According to DFT (PBEsol), PbP (space group Fm-3m) (at 4 GPa) has a bulk modulus of 87 GPa.
According to MACE-MPA-0 (machine-learned potential), Sn3Hf3N8 (space group Imm2) has a bulk modulus of 164 GPa.
At the DFT (PBEsol) level, BaBrI (space group F-43m) (at 4 GPa) shows a bulk modulus of 42 GPa.
According to DFT (PBE), ScIn2AlO6 (space group R3) has a bulk modulus of 170 GPa.
According to MACE-MPA-0 (machine-learned potential), TiTaCSi (space group R3m) has a bulk modulus of 166 GPa.
According to MACE-MPA-0 (machine-learned potential), HgAs2O6 (space group P-31m) has a bulk modulus of 130 GPa.
At the SevenNet-l3i5 (machine-learned potential) level, α-NaAlO2 (space group R-3m) shows a bulk modulus of 141 GPa.
At the SevenNet-l3i5 (machine-learned potential) level, CuPtSb (space group F-43m) shows a bulk modulus of 126 GPa.
According to DFT (PBE), In2Ga2N3As (space group Pm) has a bulk modulus of 105 GPa.
At the MACE-MPA-0 (machine-learned potential) level, TaNi3Cu3Ga (space group Pmmm) shows a bulk modulus of 155 GPa.
According to DFT (PBEsol), HgZnS2 (space group P3m1) has a bulk modulus of 66 GPa.
At the DFT (PBE) level, PbZnSSe (space group R3m) shows a bulk modulus of 40 GPa.
According to SevenNet-0 (machine-learned potential), Zr3Sc5Si8 (space group C2) has a bulk modulus of 112 GPa.
According to DFT (r2SCAN), MgInAlO4 (space group R3m) has a bulk modulus of 175 GPa.
According to PBE+D3(BJ), RbGeBr2I (space group P4/mmm) has a bulk modulus of 24 GPa.
According to DFT-LDA, RbGeBr3 (space group Pm-3m) (at 2 GPa) has a bulk modulus of 39 GPa.
According to EAM (force field), Ni2Cu3 (space group C2/m) has a bulk modulus of 155 GPa.
At the MACE-MPA-0 (machine-learned potential) level, EuVO2S (space group P4/mmm) shows a bulk modulus of 112 GPa.
According to DFT (PBEsol), Pb3SeTe2 (space group P-3m1) has a bulk modulus of 48 GPa.
At the rev-vdW-DF2 level, GeSe (space group P63/mmc) shows a bulk modulus of 55 GPa. When GeSe (Pnma) is measured, the bulk modulus is 37.9 GPa.
According to MACE-MPA-0 (machine-learned potential), Ni4N (space group P-43m) has a bulk modulus of 169 GPa.
At the DFT-LDA level, ZrGeO4 (space group Cmmm) shows a bulk modulus of 231 GPa. Experiment gives ZrGeO4 (I41/a) a bulk modulus of 238 GPa (high-pressure angle-dispersive powder X-ray diffraction).
According to DFT (PBEsol), MoSiC2 (space group P3m1) has a bulk modulus of 230 GPa.
At the MACE-MPA-0 (machine-learned potential) level, Mo2Ti2CN (space group Pm) shows a bulk modulus of 222 GPa.
At the rigid-ion Morse (force field) level, Li2CoTiO4 (space group P-1) shows a bulk modulus of 132 GPa.
At the MACE-MPA-0 (machine-learned potential) level, Mg3ZnSe4 (space group P4/mmm) shows a bulk modulus of 63 GPa.
According to DFT (PBE), double perovskite Cs2AgAsCl6 (space group Fm-3m) has a bulk modulus of 25 GPa.
According to PET-OMAD-S (machine-learned potential), NbAs (space group P63/mmc) has a bulk modulus of 152 GPa. Measurements on NbAs (tetragonal, I41md) find a bulk modulus of 179.6 GPa (powder, 300 K, high-pressure XRD).
According to DFT (PBE), NbP4 (space group P4/mmm) has a bulk modulus of 122 GPa.
According to SevenNet-0 (machine-learned potential), Cd2AsBr (space group P3m1) has a bulk modulus of 12 GPa.
At the PET-MAD-S 1.6 (machine-learned potential) level, WMoSe6 (space group P4/mmm) shows a bulk modulus of 76 GPa.
At the DFT (PBEsol) level, In4PAs2Sb (space group P3m1) shows a bulk modulus of 53 GPa.